{"compound": "B1 scandium nitride", "system": "+1.5% uniaxial strain parallel to [111]", "method": "SOGGA", "volume [Å³/atom]": 11.2, "measured": "unstrained ScN (Fm-3m): volume 10.94 Å³/atom (diffraction)"}
{"compound": "Cl3 F1", "space_group": "Cmc2_1, No. 36", "system": "under an applied pressure of 8 GPa", "method": "HSE06+D3", "lattice constant a [Å]": 5.795, "lattice constant b [Å]": 7.420, "lattice constant c [Å]": 6.693, "density [g/cm³]": 2.893, "mean distance to the nearest neighbour [Å]": 1.833, "shortest distance from Cl to its first shell of neighbours [Å]": 1.700}
{"compound": "ordered Eu5Mg0.5Cd0.5", "space_group": "I4/mmm, No. 139", "method": "MACE-MPA-0 (machine-learned potential)", "lowest optical phonon at the zone centre (negative if imaginary) [cm⁻¹]": 30.88}
{"compound": "dinickel boride", "space_group": "I4/mcm, No. 140", "system": "under an applied pressure of 3 GPa", "method": "PET-MAD-S 1.6 (machine-learned potential)", "volume [Å³/atom]": 8.5, "measured": "Ni2B (I4/mcm) at ambient pressure: volume 8.82 Å³/atom (diffraction)"}
{"compound": "Al1 Se2", "space_group": "C2/m, No. 12", "method": "PBEsol+D3(BJ)", "theoretical band gap [eV]": 0.57}
{"compound": "Al6 As5 Sb1", "space_group": "P3m1, No. 156", "system": "under biaxial strain of +3% in the (0001) plane", "method": "DFT-PBEsol", "lowest optical phonon at the zone centre (negative if imaginary) [cm⁻¹]": 40.38, "mean lattice thermal conductivity at 300 K [W/(m K)]": 32.18, "lattice thermal conductivity across the c axis at 300 K [W/(m K)]": 39.17, "mean lattice thermal conductivity at 300 K with a single isotope of each element [W/(m K)]": 32.38}
{"compound": "Lu3 O7 Ta1", "space_group": "C222_1, No. 20", "system": "keeping the La3TaO7 lattice", "method": "hybrid DFT (HSE06)", "theoretical band gap [eV]": 5.07}
{"compound": "ordered GaSe0.5S0.5", "space_group": "R3m, No. 160", "system": "under biaxial strain of +1% in the (0001) plane", "method": "r²SCAN+D3(BJ)", "lattice constant a [Å]": 3.702, "lattice constant c [Å]": 23.47, "density [g/cm³]": 4.479, "mean distance to the nearest neighbour [Å]": 2.401, "shortest distance from Se to its first shell of neighbours [Å]": 2.440, "longest distance from Se to its first shell of neighbours [Å]": 2.440}
{"compound": "ScB3N4", "space_group": "P-4m2", "system": "on the lattice of AlB3N4", "method": "DFT-PBEsol", "lowest optical phonon at the zone centre (negative if imaginary) [cm⁻¹]": -25.33}
{"compound": "Al4 Ta1 Ti2", "space_group": "I4/mmm, No. 139", "method": "PET-OMAD-S (machine-learned potential)", "elastic constant C44 [GPa]": 71.78, "Poisson's ratio (Hill average)": 0.241, "longitudinal speed of sound in a polycrystal [km/s]": 6.151, "transverse speed of sound in a polycrystal [km/s]": 3.592, "elastic Debye temperature [K]": 471.2}
{"compound": "Al2 N1 Y6", "space_group": "Fm-3m, No. 225", "method": "SevenNet-l3i5 (machine-learned potential)", "volume [Å³/atom]": 24.3}
{"compound": "C1 Fe2 Si2 Y2", "space_group": "C2/m, No. 12", "system": "under an applied pressure of 3 GPa", "method": "DFT (r2SCAN)", "density of states within about 0.2 eV of the Fermi level [states/eV per atom]": 0.427}
{"compound": "xenon dibromide", "space_group": "I4/mmm, No. 139", "method": "rVV10", "formation energy [eV/atom]": -0.16}
{"compound": "Ca4Te3O", "space_group": "Pm-3m", "method": "DFT-PBEsol", "mean electronic relative permittivity": 6.590, "long-wavelength refractive index (mean over directions)": 2.567, "birefringence (extraordinary less ordinary index)": 0.000}
{"compound": "Al1 B1 Hf1 Pb1 Se6", "space_group": "R3, No. 146", "method": "DD-r²SCANH", "theoretical band gap [eV]": 2.34}
{"compound": "C1 Hf1 In1 Ti2", "space_group": "P4/mmm, No. 123", "method": "hybrid DFT (HSE06)", "formation energy [eV/atom]": -0.59}
{"compound": "La1 N1 Rh1 Si1", "space_group": "P4/nmm, No. 129", "method": "DFT-PBEsol", "lowest optical phonon at the zone centre (negative if imaginary) [cm⁻¹]": 100.2, "resistivity from phonons at 300 K (in the basal plane) [μΩ cm]": 39.84, "resistivity from phonons at 300 K (along c) [μΩ cm]": 29.98, "electron-phonon coupling constant λ": 0.620, "electrons' mean free path at 300 K [nm]": 4.666}
{"compound": "Ta5 V1", "space_group": "Cmmm, No. 65", "method": "r²SCAN+SOC", "density of states within about 0.2 eV of the Fermi level [states/eV per atom]": 1.397}
{"compound": "RbCa2Cl5", "space_group": "Immm", "system": "+3.6% shear strain between [010] and [100]", "method": "DD-r²SCANH+SOC", "theoretical smallest direct gap [eV]": 8.056}
{"compound": "As1 Ba1 Hg1 Rb1", "space_group": "F-43m, No. 216", "method": "DFT (r2SCAN)", "theoretical smallest direct gap [eV]": 1.272}
{"compound": "Fe2 Ti3 Zn1", "space_group": "P4/mmm, No. 123", "method": "DFT (r2SCAN)", "lowest optical phonon at the zone centre (negative if imaginary) [cm⁻¹]": 104.0}
{"compound": "cesium hydrosulfide", "space_group": "P2_1/m, No. 11", "method": "r²SCAN+D3(BJ)-ATM", "remark": "without LO-TO splitting", "highest zone-center phonon frequency [cm-1]": 2664}
{"compound": "C1 Hf3 N3 W1", "space_group": "Amm2, No. 38", "method": "HISS+SOC", "density of states within about 0.2 eV of the Fermi level [states/eV per atom]": 0.179}
{"compound": "Au1 Lu1 Si1", "space_group": "P6_3/mmc, No. 194", "method": "MACE-MPA-0 (machine-learned potential)", "shear modulus (Hill average) [GPa]": 45.28, "Young's modulus (Hill average) [GPa]": 117.8, "elastic constant C11 [GPa]": 194.8, "elastic constant C12 [GPa]": 89.07, "elastic constant C13 [GPa]": 72.45, "elastic constant C33 [GPa]": 97.58}
{"compound": "Br2 Cl1 Y1", "space_group": "C2/m, No. 12", "system": "under biaxial strain of +1.5% in the (001) plane", "method": "rVV10", "lowest optical phonon at the zone centre (negative if imaginary) [cm⁻¹]": 39.73}
{"compound": "Mg1 Sr1 Te2", "space_group": "R-3m, No. 166", "method": "DFT (LDA)", "theoretical band gap [eV]": 1.63}
{"compound": "K2Na2SnO4", "space_group": "C2/m", "method": "LDA (VWN)", "theoretical band gap [eV]": 1.20}
{"compound": "Be3 Mg2 S1 Te4", "space_group": "R3m, No. 160", "method": "DFT-PBEsol", "formation energy [eV/atom]": -0.51}
{"compound": "pyrochlore scandium disilicate", "space_group": "Fd-3m, No. 227", "system": "under biaxial strain of -3% in the (111) plane", "method": "MACE-MPA-0 (machine-learned potential)", "energy relative to the unstrained cell [meV/atom]": 22.75, "mean in-plane stress, positive in tension [GPa]": -13.34}
{"compound": "Hg5 S2 Se1 Te2", "space_group": "R3m, No. 160", "method": "PBE0", "theoretical band gap [eV]": 0.00}
{"compound": "Hf3ZnAl3Si2", "space_group": "P-62m", "method": "DFT-PBEsol", "elastic constant C33 [GPa]": 197.6, "elastic constant C44 [GPa]": 98.30, "Poisson's ratio (Hill average)": 0.279, "longitudinal speed of sound in a polycrystal [km/s]": 5.192, "transverse speed of sound in a polycrystal [km/s]": 2.876, "elastic Debye temperature [K]": 377.1}
{"compound": "Ag1 Pd2 W1", "space_group": "P4/mmm, No. 123", "system": "under biaxial strain of +1.5% in the (001) plane", "method": "MACE-MPA-0 (machine-learned potential)", "energy relative to the unstrained cell [meV/atom]": 5.512, "mean in-plane stress, positive in tension [GPa]": 3.599}